MS0 run on InBi (No. 129), -1.2% biaxial strain in the (100) plane finished: volume = 29.5 Å³ per atom [experiment: unstrained InBi (P4/nmm): volume 29.88 Å³/atom (diffraction)]
PBEsol run on PbCd4S5 (Imm2) finished: volume = 26.5 Å³ per atom